DFT results

formula; symmetry; system; measured; theory; net moment [μB per atom]
Ba₂MnTeO₆; P4/mmm; P4/mmm configuration, 33% heteroatomic pairs; -; GGA-PBEsol; 0.35
FeNi; Pmma; -; Fe0.5Ni0.5 (alloy, Fm-3m): saturation moment per atom = 1.65 μB (magnetisation); GGA-PBEsol; 1.58